- orthorhombic Sr2Si (Pnma): WC average electron effective mass 0.15 m₀
- FeIn₅ (#140): DFT-r2SCAN average nearest-neighbor distance 2.862 Å, lattice parameter along the a axis 7.108 Å, cell length c 10.94 Å, average In-site bond length (first coordination sphere) 3.064 Å
- C₁₁H₁₃ClN₂O (#2), +1.5% [100] uniaxial strain, lateral dimensions fixed: r²SCAN+D4 (remark: doubtful) hole conductivity effective mass (directional harmonic mean) 5.811 m₀
- anti-La2O3-type magnesium nitride, -3% (112̄0) biaxial strain: DFT-HSE06 lattice strain perpendicular to the (112̄0) planes 2.229 %
- ordered BiAlTe₁.₅S₁.₅ (#6): r²SCAN+rVV10 calculated minimum direct energy gap 0.764 eV
- Cd2GeTe4 (I-42m): MACE-MPA-0 (machine-learned potential) average volume per atom 36.7 Å³ per atom
- ordered Ta₀.₅Nb₀.₅Co₂Mo (#115), (001) in-plane biaxial strain of +1.5%, no out-of-plane cell relaxation: PET-OMat-S (machine-learned potential) E_strain 7.466 meV atom⁻¹, direction-averaged in-plane stress σip (positive for tension) 5.577 GPa
- Cr5Ru3 (Cmmm), on the lattice of Cr5Fe3: DFT-r2SCAN bulk modulus B0 297 GPa
- AuCsTe₃U (#63): DFT-PBEsol N(E) within ~0.4 eV of EF 1.059 states/eV per atom, spin polarization near the Fermi level 98.96 %, maximum spin magnetic moment on a single atom 2.037 Bohr magnetons
- Hf₂TaW₆ (#12): PET-OMat-S (machine-learned potential) average volume per atom 17.3 Å³ per atom
- Fe₃Ni₂Pt (#156), in the Ru₃PtNi₂ lattice: DFT-PBEsol (remark: doubtful) magnetocrystalline anisotropy per atom (positive favours an easy axis over an easy plane) 0.079 meV atom⁻¹, uniaxial magnetocrystalline anisotropy constant Ku (positive for easy axis) 0.987 MJ/m³
- Mn₃Pd (#44): MACE-MPA-0 (machine-learned potential) frequency of the lowest Γ-point optical mode (negative values denote imaginary frequencies) 92.22 cm^-1
- Hf2Zr6ON (Fm-3m), -1% uniaxial strain along [110]: AM05 N(E) within ~0.2 eV of EF 0.786 states/eV per atom
- C₁₄H₂₄N₂NiO₁₅P₄ (#15): r²SCAN+rVV10 average volume per atom 9.2 Å³ per atom; vs lab value: volume = 9.56 Å³/atom (293 K, diffraction)
- Au₂Ce₂O₂STe (#74): DFT-r2SCAN N(E) within ~0.4 eV of EF 0.739 states/eV per atom, spin polarization near the Fermi level 70.07 %, maximum spin magnetic moment on a single atom 0.617 Bohr magnetons
- copper carbodiimide (#194): PET-OMat-S (machine-learned potential) (remark: doubtful: the cell is unstable against strain in DFT) elastic stiffness constant C11 61.61 GPa, elastic stiffness constant C12 134.0 GPa, elastic stiffness constant C13 80.95 GPa, elastic stiffness constant C33 336.8 GPa, elastic stiffness constant C44 12.17 GPa
- BiCu₂Te₄Y (#10): DFT-r2SCAN D_calc 6.700 g/cm3, average nearest-neighbor distance 2.740 Å, lattice parameter along the a axis 7.095 Å, b lattice parameter 4.389 Å, cell length c 7.463 Å, conventional unit cell angle β 94.14 degrees
- lead telluride (#194), +2% [0001] uniaxial strain, lateral dimensions fixed: DFT (LDA) calculated band gap Eg 0.00 eV; vs lab value: unstrained PbTe (phase not stated): band gap = 0.3 eV (thermal gap from high-temperature conductivity, approximate, intrinsic conductivity slope)
- Br₅ClGeK₂ (#107): DFT-r2SCAN calculated band gap Eg 1.07 eV
- YZr2Ge4 (Immm): DFT-PBEsol N(E) within ~0.2 eV of EF 0.444 states/eV per atom
- scandium niobate (#65), -1.6% axial strain in the [100] direction: DFT-PBEsol lattice parameter along the a axis 6.541 Å, b lattice parameter 6.828 Å, cell length c 3.128 Å, D_calc 4.798 g/cm3, average nearest-neighbor distance 1.981 Å, shortest O–neighbor distance in the first coordination shell 1.931 Å
- GaPd₄Pt₄ (#139), in the Pt₄Ni₄Ga lattice: DFT-r2SCAN bulk modulus B0 419 GPa
- Ba₂CuFeO₃S (#129): MACE-MPA-0 (machine-learned potential) bulk modulus B0 84 GPa
- C4H5N3S (P-1): HSE06+D3(BJ) average volume per atom 10.7 Å³ per atom; vs lab value: volume = 10.78 Å³/atom (113 K, diffraction)
- C6H4S4 (P-1), at 0.5 GPa: r²SCAN+rVV10 (remark: doubtful) average electron effective mass 2.58 m₀
- Al₂Cl₂SSe (#6), +1.2% axial strain in the [010] direction: r²SCAN+D4 (remark: doubtful) average electron effective mass 0.41 m₀
- ordered Ta₀.₅Nb₀.₅Mo₄ (#83), -0.5% (100) biaxial strain: DFT-PBEsol average volume per atom 15.6 Å³ per atom
- CaFeGeO₆Sr (#216), in the SrCaFeSnO₆ lattice: DFT-PBEsol calculated band gap Eg 0.00 eV
- PdSc₂Zr (#123): MS0 N(E) within ~0.2 eV of EF 1.038 states/eV per atom, average Fermi velocity 3.119 10⁵ m/s
- BeCd2Te2Se (Cm): HSE12 calculated band gap Eg 1.91 eV
- BFeY (#129), at p = 8 GPa: r²SCAN+SOC calculated band gap Eg 0.00 eV
- Ta8Sb (I4/mmm): DFT-r2SCAN D_calc 15.73 g/cm3, average nearest-neighbor distance 2.850 Å, lattice parameter along the a axis 9.807 Å, cell length c 3.444 Å, Sb-site bond length averaged over the 14 nearest neighbours 3.096 Å